Compound  Space group  Case  Functional  Result  experiment
WRe  Cmmm  +2% biaxial strain in the (100) plane  PBEsol  density of states within about 0.2 eV of the Fermi level 0.859 states/eV per atom; mean Fermi velocity 6.638 10⁵ m/s; energy relative to the unstrained cell 16.91 meV/atom; mean in-plane stress, positive in tension 8.388 GPa  -
Ag3Bi  Pm-3m  -  WC  lowest optical phonon at the zone centre (negative if imaginary) 75.89 cm⁻¹  -
Sr2NbSnO6  P4/mmm, no. 123  -  CHGNet 0.3.0 (machine-learned potential)  bulk modulus 152 GPa  -
GeSc2Te4  I-4m2  -  B3LYP  calculated band gap 1.37 eV  -
NaCdBO3  C2/c  -  PBEsol  mean electron effective mass 0.44 electron masses  -
Sr2InTaO6  C2/m  +3% biaxial strain in the (100) plane, other dimensions held  HSE06@PBE  calculated band gap 5.09 eV  unstrained Sr2InTaO6 (P21/c): band gap = 3.84 eV (powder, diffuse reflectance)
Ta3CN2  Imm2, no. 44  -  PET-MAD-S 1.6 (machine-learned potential)  volume 11.7 Å³ per atom  -
BaLaLi10  Pmmm, no. 47  -  PBEsol  volume 26.0 Å³ per atom  -